Simulation summary

Within r²SCAN+rVV10, PtCs2C2 (P-3m1, No. 164) is found to have a calculated E_gap of 1.31 eV.
SiGe (R3m, No. 160) (-1% biaxial strain parallel to (11-20)) was studied in PBE, where its calculated E_gap equals 0.37 eV. Experimentally, Si0.5Ge0.5 (alloy, amorphous) has an optical gap of 1.45 eV (film, hydrogenated a-Si,Ge:H, about 50 at.% Ge, glow discharge, Tauc plot).
Within PBEsol, Si5C4Ge (I-4, No. 82) (+1% biaxial strain parallel to (001)) is found to have a calculated E_gap of 0.73 eV.
InScZnO4 (R3m) (+3% uniaxial strain along [1-100]) was studied in HSE06, where its calculated E_gap equals 3.38 eV.
CsCl-type RbI (Pm-3m) was studied in r²SCANh, where its calculated E_gap equals 4.86 eV. Experimentally, RbI (Fm-3m) has an optical gap of 5.7 eV (lowest absorption peak).
β-Sn3N4 was studied in HSE06@PBE, where its calculated E_gap equals 1.30 eV. In experiments on Sn3N4 (Fd-3m), the band gap is 1.6 eV (powder, soft X-ray absorption and emission spectroscopy).
VCrSe4 (Cmmm, No. 65) (pressurized to 5 GPa) was studied in LDA, where its calculated E_gap equals 0.00 eV.
Cd2SSe (P3m1, No. 156) was studied in GW (G0W0 from PBE), where its calculated E_gap equals 1.36 eV.
Bi2Sr4O (I4/mmm, No. 139) was studied in LAK, where its calculated E_gap equals 1.13 eV.
ZrCl4 (P2/c, No. 13) (pressurized to 6 GPa) was studied in HSE06, where its calculated E_gap equals 4.19 eV.
Cd3SeTe2 (I-4m2, No. 119) (-1.6% biaxial strain parallel to (001)) was studied in PBE0@PBE (remark: doubtful: the k-mesh, or the interpolation on it, may be too coarse), where its calculated E_gap equals 1.97 eV.
Li4TeSeO8 (Amm2, No. 38) (+3% biaxial strain parallel to (001)) was studied in HSE06@PBE, where its calculated E_gap equals 4.42 eV.